DFT results

HfSi2N4 (Cc) by HSE06@PBE → theoretical band gap 3.1 eV
HfZr3Se8 (hafnium zirconium selenide) (Pm) by PBEsol → theoretical band gap 0.4 eV
VPtGeSi (Pm), +1.5% (001) biaxial strain by PBEsol → theoretical band gap 0.0 eV
GeSiO4 (P21/c) by PBEsol → theoretical band gap 2.8 eV
WSeTe, sheet, biaxially strained in plane by +3% by HSE06 → theoretical band gap 1.4 eV
SiGe (P3m1) by LDA → theoretical band gap 0.5 eV [experimental value: Si0.5Ge0.5 (alloy, amorphous): optical gap = 1.43 eV (film, hydrogenated a-Si,Ge:H, about 50 at.% Ge, magnetron sputtered, Tauc plot)]
BaLaCu2O6 (barium lanthanum copper oxide) (P4/mmm) by r2SCAN → theoretical band gap 0.0 eV
SrCeO3 (strontium cerium oxide) (P3m1) by HSE06 → theoretical band gap 3.5 eV
TaNbFe4In2 intermetallic (R-3m), +1.2% (0001) biaxial strain by revPBE → theoretical band gap 0.0 eV
ReW2O9 (rhenium tungsten oxide) (P-3m1), under uniaxial strain of -3% in the [11-20] direction, other dimensions fixed by SCAN → theoretical band gap 0.0 eV
TaNbO5 (Pmc21), +3% biaxial strain in the (010) plane, other dimensions held by RPBE → theoretical band gap 2.5 eV
ZrNbO4 (zirconium niobium oxide) (P4/mmm), +2.4% axial strain in the [001] direction by LDA → theoretical band gap 0.0 eV
Ba2TiZrO6 (barium titanium zirconium oxide) (P4/mmm), under uniaxial strain of +2% in the [100] direction, other dimensions fixed by r2SCAN → theoretical band gap 2.6 eV [experimental value: unstrained Ba2TiZrO6 (alloy, Pm-3m): band gap = 3.3 eV (diffuse reflectance)]
Ruddlesden-Popper HfSr2O4, +2% axial strain in the [100] direction by HSE06@PBE → theoretical band gap 5.3 eV
HfWS2Te2 (P-6m2), -3% (0001) biaxial strain by r2SCAN → theoretical band gap 0.0 eV
Pb2CGe (P-4m2) by PBE → theoretical band gap 0.0 eV